Calculated properties

optB88-vdW gives Mo3CuAl2 [Pm] (at the lattice parameters of Ti3CuAl2) a computed band gap of 0.00 eV.
rev-vdW-DF2 predicts that 4H-tin disulfide [P63mc] (-3.6% uniaxial strain parallel to [11-20]) has a computed band gap of 0.86 eV. Experimentally, unstrained SnS2 (4-layer polytype, P63mc) has a band gap of 2.22 eV (optical absorption).
DFT (PBEsol) predicts that ordered In0.75Al0.25P [R3m] ([11-20]–[0001] shear strain: +0.75%) has a computed band gap of 0.99 eV. In the lab, In0.75Al0.25P (alloy, P63mc) shows a band gap of 2.05 eV (nanostructure, 300 K, cathodoluminescence).
BEEF-vdW predicts that Ta2Mo [P-3m1] has a computed band gap of 0.00 eV.
r²SCAN+D4 predicts that θ-Al2O3 [C2/m] has a computed band gap of 5.58 eV. Experiment gives it a band gap of 7.4 eV (θ).
evGW0@r²SCAN gives potassium metaarsenate [R-3] a computed band gap of 6.19 eV.
rSCAN predicts that CaZrIr2 [P4/mmm] has a computed band gap of 0.00 eV.
vdW-DF-cx predicts that TiWMoSi6 [Fmm2] has a computed band gap of 0.00 eV.
r²SCAN+SOC predicts that ordered Zr0.5Hf0.5Ru [P4/mmm] has a computed band gap of 0.00 eV.
hybrid DFT (HSE06) gives TiSn3S6Se2 [C2/m] (at the lattice parameters of HfSn3S6Se2) a computed band gap of 1.02 eV.
DFT (PBEsol) gives BaInAu2Zn [I-4m2] a computed band gap of 0.00 eV.
optB86b-vdW predicts that ordered LiIn0.5Al0.5Se0.5S1.5 [P1] ((001) plane strained biaxially by +1.6%) has a computed band gap of 2.66 eV.